First-principles data

GGA-PBE run on K4ZnBiAs (potassium zinc bismuth arsenide) in R3m, +1% (10-10) biaxial strain finished: calculated direct gap Eg,dir = 0.473 eV
PBE0@PBE run on Ge2CO2 in I-4m2 finished: calculated band gap = 3.5 eV
PET-OMAD-S (machine-learned potential) run on In5Cl9 in R-3c finished: V/N = 27 Å^3/atom [experiment: volume 28.01 Å³/atom (diffraction)]
MACE-MPA-0 (machine-learned potential) run on Mg2AsI in R3m, +3% uniaxial strain along [11-20], other dimensions held finished: softest optical mode frequency at q = 0 (negative if unstable) = 47.15 cm-1
DFT-LDA run on Fe2SiO4 in Fmm2, +2.25% shear strain between [010] and [100] (remark: doubtful) finished: average DOS within approximately ±0.4 eV of the Fermi level = 0.603 states/eV per atom
PBE+D3(BJ) run on HfSnS4 (hafnium tin sulfide) in P2/m, +3% (100) biaxial strain finished: softest optical mode frequency at q = 0 (negative if unstable) = 44.10 cm-1
GGA-PBEsol run on rutile SnO2 in P4_2/mnm, uniaxial strain ε = +1.5% along [001] finished: CBM effective mass = 0.17 m₀ [experiment: unstrained SnO2 (P42/mnm): electron mass 0.3 m_e (density-of-states)]
PET-OMAD-S (machine-learned potential) run on GeSi2O6 in C2, lattice parameters set to SnSi2O6 values finished: G_Hill = 36.64 GPa, Hill Young's modulus EH = 74.57 GPa
rVV10 run on Ge2Sc2Te5 in P-3m1 finished: formation energy = -0.7 eV atom⁻¹
GGA-PBE run on Li2TaAsO6 in R3, -1.2% (0001) biaxial strain finished: strain perpendicular to the (0001) plane = 0.769 %
GGA-PBE run on In2GaAl3As6 (indium gallium aluminum arsenide) in Cm, +2% biaxial strain parallel to (010), zero out-of-plane strain finished: elastic strain energy = 8.663 meV per atom, average in-plane stress (σxx + σyy)/2 (tensile > 0) = 2.650 GPa
r²SCAN run on LaNdO3 (lanthanum neodymium oxide) in P3m1 finished: largest local magnetic moment (spin contribution) = 2.656 Bohr magnetons
HSE06@PBE run on K2Pb2Se5 (potassium lead selenide) in C2/c finished: calculated band gap = 1.5 eV
GGA-PBEsol run on MgB2 (magnesium boride) in P6/mmm, lattice parameters set to AlB2 values finished: calculated band gap = 0.0 eV [experiment: unstrained MgB2 (P6/mmm): band gap 0 eV (a metal, no gap)]
PBE+rVV10L run on CdSnSb2 (cadmium tin antimonide) in P3m1, +3% [0001] uniaxial strain, lateral dimensions fixed finished: average DOS within approximately ±0.2 eV of the Fermi level = 0.312 states/eV per atom, elastic strain energy = 5.671 meV per atom, applied uniaxial stress (σ > 0 for tension) = 1.763 GPa
PET-OMAD-S (machine-learned potential) run on TaSiAs in P4/nmm (remark: without LO-TO splitting) finished: highest phonon wavenumber at q = 0 (without LO–TO splitting) = 417 cm-1 [experiment: TaSiAs (P4/nmm): highest zone-centre phonon 420 cm⁻¹ (nanostructure, Raman)]